compound	symmetry	system	functional	remark	calculated band gap [eV]	expt.
Pd₃Cu₇	C2/m, #12	(100) slab, 12.9-Å-thick slab	HISS	-	0.00	-
Au₄C₆Se₃S₃	P1, #1	-	PBEsol+D3(BJ)	-	0.27	-
Zr₂CoGe	P2₁/m, #11	(001) slab, 20.6-Å-thick slab	vdW-DF-cx	-	0.00	-
BaFeTeO₆	P312, #149	(112̄0) slab, 5.1-Å-thick slab	HSE06 hybrid DFT	-	3.20	-
Ba₂Ni₃PdP₈	P4̄m2, #115	-	HSE06 hybrid DFT	-	0.00	-
HfTiCu	P4/nmm	(110) surface, 6.5 Å film	DFT-LDA	-	0.00	-
CaCuBi	F4̄3m, #216	(110) slab, 4.7-Å-thick slab	HSE06 hybrid DFT	-	0.27	-
Y₃Pt₂Ni	-	slab cut parallel to the (110) plane, ~12 Å slab cut parallel to {110} of the cubic parent structure, with Ir occupying the outermost Pt sites	HSE03	-	0.00	-
CrMoAs₂	Pmc2₁, #26	(010) slab, 12.5-Å-thick slab	HSEsol	-	0.00	-
RuNbO₄	I4₁md, #109	-	HSE06 hybrid DFT	doubtful	1.26	-
VO₂	Pbca, #61	-	HSE12s	-	2.62	VO2 (monoclinic): band gap 0.6 eV (semiconducting phase, approximate value)
ScHf₃N₄	Pm3̄m, #221	-	r2SCAN meta-GGA	-	0.00	-
FePt₂Au	R3̄m, #166	(112̄0) slab, 6.9-Å-thick slab	HSE12s	-	0.00	-
In2GaSbP2	C2/m	-	r2SCAN+D4+SOC	-	0.00	-
Sr₂ZnAl₃	Cm, #8	(010) slab, 7.0-Å-thick slab	GGA-PBEsol	-	0.00	-
TiTaAlN	P6̄m2, #187	(112̄0) slab, 7.5-Å-thick slab	r2SCAN+SOC	-	0.00	-
Hf6In2N	P-3m1	-	GGA-PBEsol	-	0.00	-
TiCoSn	P6₃/mmc, #194	-	r2SCAN meta-GGA	-	0.00	-
HfTe₅	Cm, #8	isolated sheet, 3 ML	N12-SX	-	0.65	bulk HfTe5 (Cmcm): band gap 0.01 eV (single crystal, 4.2 K, magneto-infrared Landau level spectroscopy)
NiAu₂Sn₄	C2/m, #12	(001) slab, 5.8-Å-thick slab	r2SCAN+rVV10	-	0.00	-
Zr₄CN	I4₁md, #109	(110) slab, 5.4-Å-thick slab	GGA-PBEsol	-	0.00	-
Ge₄SSe₂Te	Pm, #6	isolated sheet, 3 ML	OFR2	-	0.99	-
RaPbTeO₆	P312, #149	-	r2SCAN meta-GGA	-	2.24	-
Y₅P₄S	-	slab cut parallel to the (100) plane, ~9 Å slab cut parallel to {310} of the cubic parent structure, with La occupying the outermost Y sites	HSE03	-	0.00	-
EuIn₄	C2/m, #12	-	HSE06 hybrid DFT	-	0.00	-
Rh₄Pd	Immm, #71	(001) slab, 20.2-Å-thick slab	HSE06 hybrid DFT	-	0.00	-
VPt₄Pd₂	C2/m, #12	(110) slab, 10.5-Å-thick slab	r2SCAN+SOC	-	0.00	-
Al2SSe2	Imm2	(110) surface, 10.8 Å film	rMS-RPBEl	-	2.66	-
NbRh	-	slab cut parallel to the (001) plane, with a thickness of about 11 Å	HSE06 hybrid DFT	-	0.00	-
TiW₃	Fm3̄m, #225	(110) slab, 6.7-Å-thick slab	HSE06 hybrid DFT	-	0.00	-
Sr₂Y₂O₅	C2/m, #12	-	HSE06 hybrid DFT	-	4.69	-
Fe3Ir	Pmmn	(100) surface, 6.0 Å film	MS-PBEl	-	0.00	-